La1 Ni2 S4 (I41/a), (001)-layered antiferromagnetic order
functional: HSE
remark: doubtful
calculated band gap Eg: 0.85 eV

xenon (Im-3m)
functional: RS-DDH+SOC
calculated band gap Eg: 9.41 eV
experiment: Xe (Fm-3m): band gap 9.3 eV (exciton series limit in absorption and reflection)

Ge1 S10 Sb6 (R-3m), P = 1.5 GPa
functional: HSE
calculated band gap Eg: 0.61 eV

Nb3 Pt2 (P63/mmc)
functional: HISS
calculated band gap Eg: 0.00 eV

MnFePtCo (Imm2), -2.4% uniaxial strain along [100]
functional: HSE
remark: doubtful: it relaxed to a cell whose proportions differ from the given one's by over 8%
calculated band gap Eg: 0.00 eV

BiPb2TaO6 (I4/m)
functional: mTASK
calculated band gap Eg: 2.57 eV

Ga3 Se4 Te2 Tl3, 2D sheet
functional: PBE0@PBE
calculated band gap Eg: 1.75 eV

rutile-type zirconia
functional: HSE
calculated band gap Eg: 5.26 eV
experiment: ZrO2 (phase not stated): band gap 5.8 eV (indirect)

SrSnO3 (Imma), -1% biaxial strain in the (100) plane
functional: HSE
calculated band gap Eg: 3.65 eV
experiment: unstrained SrSnO3 (orthorhombic perovskite, Pnma): band gap 4.27 eV (indirect)

Au3 Cu1 Ir4 Ni2 Pt6 (P1)
functional: HSE
calculated band gap Eg: 0.00 eV

AuBe5-type UNi5, biaxial ε∥ = +1%, (001) plane
functional: r²SCAN
calculated band gap Eg: 0.00 eV

Ag1 Li1 Pb2 S3 (Cm)
functional: HSE
calculated band gap Eg: 1.36 eV

Fe1 Ni5 (Pmmm), under +1.12% shear between [001] and [010]
functional: DFT-LDA
calculated band gap Eg: 0.00 eV

Au1 Sb1 Se1 (C2/m), P = 2 GPa
functional: r²SCAN
calculated band gap Eg: 0.00 eV

nickel diphosphide (Pa-3), at the lattice parameters of PtP2
functional: HSE
calculated band gap Eg: 0.00 eV
experiment: unstrained NiP2 (C2/c): band gap 0.73 eV (optical absorption edge at room temperature)

MgIr2Sn2 (Pmmn)
functional: HSE
calculated band gap Eg: 0.00 eV

Co2 Fe5 Ni1 (Cmm2), -2% strain applied along the [100] axis
functional: r²SCAN
calculated band gap Eg: 0.00 eV

Cs2 S2 Se1 (Cmc21), -3% strain along [001], no Poisson relaxation
functional: M06-2X
calculated band gap Eg: 4.45 eV

cadmium fluoride (Pnma), biaxial ε∥ = +1%, (010) plane
functional: r²SCAN
calculated band gap Eg: 3.61 eV
experiment: unstrained CdF2 (cubic fluorite, Fm-3m): band gap 8.0 eV

Ca1 La1 Te4 Y2 (P2/m)
functional: HSE
calculated band gap Eg: 0.00 eV

CsNaLiSb (P21/m)
functional: GGA-PBEsol
calculated band gap Eg: 0.77 eV

As1 Ga1 In3 P3 (Amm2)
functional: mBJ
calculated band gap Eg: 1.09 eV

Bi2TeO6 (Cmce)
functional: HSE
calculated band gap Eg: 2.78 eV

Sr3 Zn1 (P4/mmm), +3% (001) biaxial strain, out-of-plane dimension fixed
functional: DFT-LDA
calculated band gap Eg: 0.00 eV

Ba1 Mg1 Zn2 (R3m), -1% strain applied along the [0001] axis
functional: GGA-PBEsol
calculated band gap Eg: 0.00 eV

Ca3 Mg1 Mo4 O16 (C2)
functional: DD-PBE0
calculated band gap Eg: 4.63 eV

Se4 Te3 (C2/m), P = 4.5 GPa
functional: PBEsol+D3
calculated band gap Eg: 0.00 eV

H7 N3 O3 Sn1 (P21/c)
functional: r²SCAN
calculated band gap Eg: 4.00 eV

C3H20N4S10 (Fmm2), P = 1 GPa
functional: r2SCAN+rVV10
calculated band gap Eg: 1.74 eV

Ac2 Bi1 K2 Li4 Sb3 (Cm)
functional: GGA-PBEsol
calculated band gap Eg: 0.66 eV

Ge4SiC3 (Pmm2), at 8 GPa
functional: TPSS
calculated band gap Eg: 0.00 eV

Pb1 Te5 Zn4 (I-4m2)
functional: MS0
calculated band gap Eg: 0.86 eV